Calculated properties

[SOGGA] Chevrel-phase Mo3S4, at 9 GPa: volume = 16.8 Å3/atom [experiment: Mo3S4 (R-3) at ambient pressure: volume = 18.99 Å³/atom (diffraction)]
[rVV10] Bi4SeS (P-3m1): volume = 31.4 Å3/atom
[PBEsol] Ti4MnAu3 (P4/mmm): volume = 15.5 Å3/atom
[MACE-MPA-0 (machine-learned potential)] Fe4TiSi3 (P4/mmm): volume = 10.8 Å3/atom
[PBEsol] Si2Te5 (C2/m) (remark: doubtful: it relaxed to a cell whose proportions differ from the given one's by over 8%): volume = 29.7 Å3/atom
[r2SCAN] α-P2Zn3, -3% biaxial strain in the (001) plane: volume = 17.7 Å3/atom [experiment: unstrained P2Zn3 (P42/nmc): volume = 18.59 Å³/atom (diffraction)]
[r²SCAN+D3(BJ)] Mo3S4Te2 (P3m1), -1% biaxial strain in the (0001) plane: volume = 20.4 Å3/atom
[r2SCAN] HfO3Zn (R3c): volume = 11.5 Å3/atom
[HSE06] Co4Ir2MoTi (Amm2): volume = 12.2 Å3/atom
[r²SCAN+D3(BJ)] BaCuFSe (P4/nmm): volume = 20.3 Å3/atom
[SOGGA] IrMo2Pt5 (Amm2), +1% biaxial strain in the (001) plane: volume = 14.9 Å3/atom
[SevenNet-l3i5 (machine-learned potential)] Ni5Pt4 (I4/mmm): volume = 13.1 Å3/atom
[HSE06] Au6BiNi (P4/mmm): volume = 18.2 Å3/atom
[MACE-MPA-0 (machine-learned potential)] Sc5Pt4Sn (P4/mmm): volume = 19.0 Å3/atom
[PBEsol] CaPPd2Si (I4mm), +0.5% uniaxial strain along [100]: volume = 16.6 Å3/atom
[r2SCAN] La2ScInO6 (P21/c): volume = 13.7 Å3/atom
[r2SCAN] AsB2Sb (Aem2): volume = 15.8 Å3/atom
[PET-OMAD-S (machine-learned potential)] pyrochlore Ge2In2O7: volume = 10.6 Å3/atom [experiment: Ge2In2O7 (C2/m): volume = 12.54 Å³/atom (diffraction)]
[PBEsol] Ir2Pt2Cu3 (C2/m): volume = 13.4 Å3/atom
[HSE06] InGa3BP5 (R3m), -1.5% biaxial strain in the (11-20) plane: volume = 19.2 Å3/atom
[optB88-vdW] CdCl2-type Cl2Co (R-3m): volume = 20.5 Å3/atom [experiment: volume = 21.09 Å³/atom (diffraction)]
[MACE-MPA-0 (machine-learned potential)] Ge2Mn3V3 (Pmm2): volume = 12.7 Å3/atom
[rigid-ion Morse (force field)] CrFe3Li4O8 (P2/m), -2.4% biaxial strain in the (001) plane: volume = 8.4 Å3/atom
[HSE06] Ag2LiSe4Ta (I-4), -4.5% uniaxial strain along [100]: volume = 26.1 Å3/atom
[PBEsol] Cd3MgSe3Te (Pmm2): volume = 23.2 Å3/atom
[r2SCAN] Li2MgPbS4 (I-4): volume = 22.8 Å3/atom
[GFN1-xTB (tight binding)] AgI3 (R-3m), at 6 GPa: volume = 32.1 Å3/atom
[PET-OMAD-S (machine-learned potential)] Mg4Se5Y (I4/mmm): volume = 21.3 Å3/atom
[TPSS] AsMgPSn (I2_12_12_1): volume = 26.8 Å3/atom
[PET-OMAD-S (machine-learned potential)] Ag3Cu2In2Ni (R3m), at 15 GPa: volume = 14.1 Å3/atom
[r2SCAN] PuGa2 (P6/mmm): volume = 20.1 Å3/atom
[r2SCAN] BeHg4S2Se3 (Imm2), at 4 GPa: volume = 23.9 Å3/atom